Simulation summary

Compound  Symmetry  System  measured  Functional  Remark  Result
ordered Sn$_{0.25}$Si$_{0.25}$Ge$_{0.5}$  P3m1, no. 156  +1.5% uniaxial strain along [1-100]  -  GGA-PBE  -  a-axis lattice constant 4.221 Å; unit cell dimension c 20.47 Å; ρ 4.652 g/cm^3; mean nearest-neighbor separation 2.508 Å; shortest Si–neighbor distance in the first coordination shell 2.423 Å; first-shell Si bond distance (max.) 2.546 Å
IrMoO$_{5}$  Amm2, no. 38  -1.6% biaxial strain in the (001) plane  -  PET-OMat-S (machine-learned potential)  -  E$_{strained}$ − E$_{unstrained}$ 11.26 meV atom⁻¹; ⟨σ$_{∥}$⟩ (tension positive) -8.725 GPa
HgZn3S2Te2  P3m1  -  -  Stillinger-Weber (force field)  -  volume 25 Å³ per atom
cubic perovskite LaFeO$_{3}$  -  at 2 GPa  LaFeO3 (Pnma) at ambient pressure: ordered moment 4.65 μB (for Fe, 43 K, neutron powder diffraction)  GGA-PBEsol  -  mean density of states in a window of roughly ±0.2 eV centred on E$_{F}$ 0.480 states/eV per atom; spin polarization near the Fermi level -64.50 %; largest single-site spin moment (m$_{max}$) 2.367 Bohr magnetons
Pb2TiRuO6  P4/mmm  -  -  SevenNet-0 (machine-learned potential)  -  c$_{44}$ 67.58 GPa; VRH Poisson's ratio 0.327; polycrystalline P-wave velocity 5.435 km/s; polycrystalline transverse sound velocity 2.757 km/s; elastic Debye temperature θ$_{D}$ 395.8 K
HgSO$_{4}$  F$\bar{4}$3m, no. 216  -  -  MACE-MPA-0+D3(BJ) (machine-learned potential)  doubtful: the cell is unstable against strain in DFT  c$_{11}$ 40.07 GPa; c$_{12}$ 42.57 GPa; c$_{44}$ -36.40 GPa
Sr$_{2}$HfZrO$_{6}$  P4/mcc, no. 124  +0.75% biaxial strain in the (001) plane  -  GGA-PBE  -  volume 14 Å³ per atom
CdZnS2  R3m  -  -  HSE06@PBE  -  calculated bandgap energy 2.3 eV
Sc$_{2}$AlGaO$_{6}$  Cm, no. 8  -  -  optB88-vdW  -  electron effective mass m* 0.56 m0
SnZnO$_{2}$  P4mm, no. 99  at 6 GPa  -  optB88-vdW+U  -  calculated minimum direct band gap 1.499 eV
Mg$_{4}$HfSnO$_{8}$  P2/m, no. 10  -  -  SevenNet-l3i5 (machine-learned potential)  without LO-TO splitting  highest phonon wavenumber at q = 0 (without LO–TO splitting) 678 cm^-1
NaH$_{6}$TeO$_{6}$F  R3, no. 146  -2.4% uniaxial strain along [0001], other dimensions held  -  GGA-PBE  -  E$_{strained}$ − E$_{unstrained}$ 1.765 meV atom⁻¹; uniaxial stress (+ tensile, − compressive) -1.865 GPa
TmHo$_{2}$Fe$_{3}$Al$_{8}$  Immm, no. 71  -  -  GGA-PBE  -  volume 18 Å³ per atom
RuGe  P63/mmc  started as NiAs type  -  r²SCAN  -  volume 15 Å³ per atom
VHfCN  R3m, no. 160  on the lattice of TiHfCN  -  rev-vdW-DF2  -  mean density of states in a window of roughly ±0.2 eV centred on E$_{F}$ 0.505 states/eV per atom; mean Fermi speed 3.618 10⁵ m/s
Sb$_{2}$Te$_{3}$  R$\bar{3}$m, no. 166  at 2 GPa  Sb2Te3 (R-3m) at ambient pressure: volume 31.24 Å³/atom (diffraction)  PBE+D3  -  volume 31 Å³ per atom